Calculated properties

Formula; Space group; Case; measured; Theory; Remark; Result
B1 RbCl; -; at 1.5 GPa; RbCl (Fm-3m): highest zone-centre phonon = 118 cm⁻¹ (film, far-infrared transmission); PBE; without LO-TO splitting; top zone-centre optical mode 126 cm^-1
Cr2 K1 Na1 Se4; C2/m; spins alternating (001) planes; -; HSEsol; -; maximum local spin moment 3.080 μB
Pd2 S1 Se3; P2_1; -0.75% biaxial strain in the (001) plane; -; optB88-vdW; doubtful; DOS near EF (about ±0.4 eV) 0.226 states/eV per atom
Al8 Ni4 Th1; I4/mmm; -; -; PBEsol; -; "c33 256.3 GPa; c44 74.84 GPa; ν_VRH 0.235; longitudinal sound velocity vl (polycrystalline) 6.462 km/s; shear sound speed (polycrystalline) 3.805 km/s; Debye characteristic temperature from elastic data 514.8 K"